DFT results

Q: What does revTPSS give for cubic perovskite PbSnO3 (at 5 gigapascals)?
A: The calculated lowest direct bandgap is 3.245 eV.
Experimentally, PbSnO3 (Fd-3m) at ambient pressure has a band gap of 2.8 eV (powder, UV-vis diffuse reflectance).